Computed values

## HgZnGa3As3Se2 (space group Cc)
DFT-r2SCAN results
density ρ: 5.95 g/cm3
energy above the convex hull of competing phases: 29 meV per atom
atomization energy per atom: 2.89 eV per atom

## Ge3Sb2O9 (space group P6_3/m)
DFT-r2SCAN results
average volume per atom: 15 Å³ per atom
experiment: volume 14.83 Å³/atom (diffraction)

## Sr3As2O6 (space group R-3)
DFT-r2SCAN results
density ρ: 4.80 g/cm3
energy above the convex hull of competing phases: -21 meV per atom
atomization energy per atom: 5.02 eV per atom

## ordered Mg0.5Zn0.5O (space group I4_1/amd)
r2SCAN, averaged at 300 K, over all directions results
average hole effective mass: 0.96 m_0